DFT results

Crystal & Symmetry & System & experimental value & Functional & Remark & Result \\
\hline
ZnHgSe$_2$ & P6$_3$mc, no. 186 & - & - & PET-OMat-S (machine-learned potential) & - & cell volume per atom 27.1 A^3/atom \\
SnGeF$_8$ & C2/m, no. 12 & - & - & PBE+D3(BJ) & - & lowest optical phonon frequency at Γ (imaginary shown as negative) -191.4 cm⁻¹ \\
PbGe2C3 & P3m1 & - & - & PET-OMat-S (machine-learned potential) & - & enthalpy of formation 0.86 eV per atom \\
MoSTe & P6$_3$mc, no. 186 & - & - & PBE+D3(BJ) & - & bulk elastic modulus 59 GPa \\
Ta$_2$Li$_{16}$N$_8$O & R$\bar{3}$, no. 148 & - & - & MACE-MPA-0 (machine-learned potential) & - & enthalpy of formation -0.97 eV per atom \\
Re$_2$W & Fmmm, no. 69 & - & - & DFT-LDA & - & electronic density of states near the Fermi level (within about 0.2 eV) 0.911 states/eV per atom; Fermi velocity averaged over the Fermi surface 6.755 10⁵ m/s \\
Ta$_3$GeSn$_2$ & P3m1, no. 156 & - & - & PET-OMat-S (machine-learned potential) & - & cell volume per atom 23.3 A^3/atom \\
SiGe & I$\bar{4}$m2, no. 119 & - & - & r2SCAN meta-GGA & doubtful: it includes the strain energy of another functional's geometry & enthalpy of formation 0.45 eV per atom \\
MgZn5O6 & Cm & +0.8% biaxial strain in the (001) plane & - & SevenNet-l3i5 (machine-learned potential) & - & elastic strain energy 0.806 meV per atom; mean in-plane normal stress in the tension-positive convention 1.299 GPa \\
Ga$_2$CO & P$\bar{6}$m2, no. 187 & - & - & DFT-LDA & without LO-TO splitting & highest optical phonon frequency at Γ 545 cm⁻¹ \\
Ni$_2$PdFe$_3$ & C2/m, no. 12 & - & - & PET-OMat-S (machine-learned potential) & - & polycrystalline shear modulus in the Voigt-Reuss-Hill approximation 61.20 GPa; Hill-averaged Young's modulus 162.5 GPa; ν$_H$ 0.328; longitudinal acoustic velocity (polycrystalline average) 5.177 km s⁻¹; shear sound speed (polycrystalline) 2.620 km s⁻¹; θ$_D$ from elastic constants 380.4 K \\
NbHfN$_2$ & P$\bar{6}$m2, no. 187 & - & - & GGA-PBE & - & enthalpy of formation -1.36 eV per atom \\
PbSrH$_4$ & P4/nmm, no. 129 & - & - & vdW-DF-C09 & - & lowest optical phonon frequency at Γ (imaginary shown as negative) -477.3 cm⁻¹ \\
Ti$_2$SnSrO$_6$ & P4/mmm, no. 123 & fixed SrSnZr$_2$O$_6$ cell & - & r2SCAN+rVV10 & - & calculated bandgap energy 1.81 eV \\
Ni$_2$Ir$_4$Fe$_3$Si$_3$ & P$\bar{3}$m1, no. 164 & - & - & GGA-PBE & - & net spin moment 0.88 μB/atom \\
orthorhombic Ba$_2$SiO$_4$ & - & at 2 gigapascals & Ba2SiO4 (Pnma) at ambient pressure: volume = 15.84 Å³/atom (diffraction) & rigid-ion Morse (force field) & - & cell volume per atom 16.0 A^3/atom \\
In$_2$PAs & P3m1, no. 156 & - & - & GFN1-xTB (tight binding) & - & cell volume per atom 27.3 A^3/atom \\
ZnSn$_2$CuO$_4$ & P4mm, no. 99 & - & - & DFT-LDA & doubtful: it includes the strain energy of another functional's geometry & enthalpy of formation -1.07 eV per atom \\
PbZrS$_4$ & P3m1, no. 156 & - & - & rev-vdW-DF2 & doubtful: the gap is so narrow that the bands may be inverted & effective mass of electrons 0.60 m0 \\
BN & P$\bar{6}$m2, no. 187 & uniaxial strain ∥ [11$\bar{2}$0]: -3% & - & DFT-LDA & - & elastic strain energy 22.14 meV per atom; uniaxial normal stress (compression negative) -27.64 GPa \\
hcp Pb & P6$_3$/mmc, no. 194 & - & bulk modulus = 46.63 GPa (hcp, high-pressure phase, extrapolated to zero pressure, diamond anvil XRD) & GGA-PBEsol & - & bulk elastic modulus 47 GPa \\
tetragonal TiBaO$_3$ & P4mm, no. 99 & uniaxial strain ∥ [001]: -4.5% & unstrained TiBaO3 (P4mm): electron mass = 6.5 m_e & DFT-LDA & - & effective mass of electrons 0.59 m0 \\
AlNi$_4$As$_3$ & P$\bar{6}$m2, no. 187 & uniaxial strain ∥ [0001]: -0.5% & - & GGA-PBEsol & - & mean ε$_{trans}$ 0.166 % \\
ScInN2 & Pm & +3% uniaxial strain along [100] & - & GGA-PBEsol & - & cell volume per atom 12.1 A^3/atom \\